{"compound": "cubic PbZrO3", "space_group": "Pm-3m", "method": "DFT (LDA)", "calculated energy band gap [eV]": 2.21}
{"compound": "M'-YTaO4", "space_group": "P2/c", "system": "biaxially strained by -0.8% in the (001) plane", "method": "DFT (PBE)", "εs": 17.3}
{"compound": "trigonal Hf2ZrS5Te", "space_group": "P3m1", "system": "biaxially strained by +0.8% in the (0001) plane", "method": "PBE+D3(BJ)", "cell volume per atom [Å³ per atom]": 22.9}
{"compound": "hcp Sn", "space_group": "P63/mmc", "method": "PBE+D3(BJ)", "ρ [g cm⁻³]": 7.432, "average distance from each atom to its closest neighbor [Å]": 3.314, "cell length a [Å]": 3.382, "cell parameter along the c axis [Å]": 5.356, "minimum nearest-neighbour distance for Sn [Å]": 3.314, "measured": "Sn (β (white), I41/amd): density 7.31 g/cm³ (293 K)"}
{"compound": "monoclinic Ba4CoFe8O17", "space_group": "C2", "method": "DFT (r2SCAN)", "net magnetic moment μ [μ_B/atom]": 0.23}
{"compound": "SnGeO4", "space_group": "C2/m", "method": "DFT (r2SCAN)", "cell volume per atom [Å³ per atom]": 20.3}
{"compound": "hexagonal Mn3Fe3GaBi", "space_group": "P-6m2", "system": "ε_[0001] = -3%, uniaxial", "method": "DFT (PBEsol)", "density of states within about 0.2 eV of the Fermi energy [states/eV per atom]": 0.791, "spin polarization around the Fermi energy [%]": 20.79, "maximum atom-resolved spin moment [Bohr magnetons]": 1.999}
{"compound": "orthorhombic Na2CuP", "space_group": "Cmcm", "system": "+2.4% uniaxial deformation along [100], cell otherwise fixed", "method": "DFT (PBEsol)", "average distance from each atom to its closest neighbor [Å]": 2.610, "shortest bond length from Na to its first coordination sphere [Å]": 3.002, "distance from Na to its farthest first-shell neighbor [Å]": 3.324}
{"compound": "orthorhombic SnSiO4", "space_group": "Pmn2_1", "system": "biaxially strained by +1.2% in the (001) plane", "method": "DFT (PBE)", "strain energy [meV per atom]": 3.059, "average in-plane normal stress (+ tensile, − compressive) [GPa]": 4.213}
{"compound": "tetragonal Cd4SnS3Te2", "space_group": "I4mm", "system": "P = 1 GPa", "method": "PET-OMat-S (machine-learned potential)", "cell volume per atom [Å³ per atom]": 24.8}
{"compound": "L10 TiGa", "method": "PET-OMAD-S (machine-learned potential)", "B0 [GPa]": 114}
{"compound": "GeSi9", "space_group": "Cm", "system": "-1% uniaxial strain along [010]", "method": "GFN1-xTB (tight binding)", "hole effective mass (harmonic mean over directions) [m_e]": 0.285, "strain energy [meV per atom]": 0.850, "uniaxial tensile stress (negative in compression) [GPa]": -1.230}
{"compound": "Mn4O3S3", "space_group": "R32", "system": "+3% biaxial strain in the (0001) plane, other dimensions held", "method": "DFT (PBE)", "maximum atom-resolved spin moment [Bohr magnetons]": 4.064, "average in-plane normal stress (+ tensile, − compressive) [GPa]": 5.447}
{"compound": "Sr3VMnO8", "space_group": "R3m", "system": "+1% biaxial strain in the (0001) plane", "method": "DFT (PBEsol)", "strain perpendicular to the (0001) plane [%]": -0.649}
{"compound": "InSb3Se4Te2", "system": "two-dimensional crystal", "method": "DFT (PBEsol)", "average distance from each atom to its closest neighbor [Å]": 2.819, "height difference Δz between the highest and lowest atoms [Å]": 7.058, "cell length a [Å]": 4.078, "unit-cell parameter b [Å]": 7.029, "⟨d⟩ from the In site to its 6 NNs [Å]": 2.901}
{"compound": "hexagonal NbSSe", "space_group": "P-6m2", "method": "PBE+D3(BJ)", "cell volume per atom [Å³ per atom]": 19.3}
{"compound": "InAlPSb", "space_group": "R3m", "method": "DFT (PBE)", "cell volume per atom [Å³ per atom]": 27.9}
{"compound": "orthorhombic Ge3Si3C2", "space_group": "Pmm2", "system": "biaxially strained by +1.2% in the (001) plane", "method": "DFT (PBEsol)", "remark": "doubtful", "strain energy [meV per atom]": 2.371}
{"compound": "orthorhombic IrNi5Cu2Al8", "space_group": "Cmmm", "method": "rSCAN", "density of states within about 0.4 eV of the Fermi energy [states/eV per atom]": 0.344}
{"compound": "NiAl", "space_group": "R-3m", "system": "+0.8% uniaxial strain along [1-100]", "method": "DFT (PBE)", "density of states within about 0.2 eV of the Fermi energy [states/eV per atom]": 0.396, "average Fermi velocity [10⁵ m/s]": 6.346}
{"compound": "orthorhombic KLaHf2O6", "space_group": "Amm2", "system": "Amm2 symmetry before relaxation", "method": "PW91", "remark": "doubtful: it includes the strain energy of another functional's geometry", "E_f [eV per atom]": -3.29}
{"compound": "orthorhombic IrNiSi2", "space_group": "Pmn2_1", "method": "DFT (r2SCAN)", "cell length a [Å]": 3.449, "unit-cell parameter b [Å]": 5.230, "cell parameter along the c axis [Å]": 5.889, "ρ [g cm⁻³]": 9.601, "average distance from each atom to its closest neighbor [Å]": 2.351, "shortest bond length from Ir to its first coordination sphere [Å]": 2.345}
{"compound": "orthorhombic MgSiAs2", "space_group": "Pna2_1", "system": "lattice fixed to that of MgSiP2", "method": "DFT (PBE)", "calculated minimum vertical band gap [eV]": 1.526, "measured": "unstrained MgSiAs2 (I-42d): optical gap 1.83 eV (at an unstated temperature)"}
{"compound": "GeSn", "space_group": "Fm-3m", "method": "DFT (PBEsol)", "B0 [GPa]": 66}
{"compound": "monoclinic Cu2Sc2S3Se", "space_group": "C2", "system": "lattice fixed to that of Cu2Ga2S3Se", "method": "DFT (PBEsol)", "average distance from each atom to its closest neighbor [Å]": 2.269, "⟨d⟩ from the Sc site to its 4 NNs [Å]": 2.414}
{"compound": "orthorhombic Si2CO6", "space_group": "C222", "system": "P = 7.5 GPa", "method": "AM05", "electron band mass [m_e]": 0.75}
{"compound": "Ca2BiNbO6", "space_group": "I4/m", "method": "HSE06@PBE", "calculated minimum vertical band gap [eV]": 3.359}
{"compound": "Ge2CO2", "system": "sheet, +1.5% biaxial strain in its plane", "method": "PBE0@PBE", "calculated minimum vertical band gap [eV]": 3.816}
{"compound": "AgCuAl2", "space_group": "P4/mmm", "method": "MACE-MPA-0 (machine-learned potential)", "elastic constant C44 [GPa]": 16.39, "Poisson's ratio νH in the Hill approximation": 0.390, "longitudinal wave velocity of the polycrystalline aggregate [km s⁻¹]": 4.554, "vt (polycrystal) [km s⁻¹]": 1.933, "θD^el [K]": 263.5}
{"compound": "Al2AsSb", "space_group": "P3m1", "method": "DFT (r2SCAN)", "lowest zone-center optical phonon frequency (negative if imaginary) [cm^-1]": 61.63}
{"compound": "tetragonal LaC2", "space_group": "I4/mmm", "system": "lattice fixed to that of YC2", "method": "DFT (r2SCAN)", "remark": "without LO-TO splitting", "maximum zone-center phonon frequency (no LO-TO splitting) [cm^-1]": 1786}
{"compound": "trigonal Cu4In3GaO8", "space_group": "P-3m1", "system": "biaxially strained by -0.75% in the (0001) plane", "method": "DFT (PBEsol)", "remark": "doubtful", "hole effective mass (harmonic mean over directions) [m_e]": 2.774}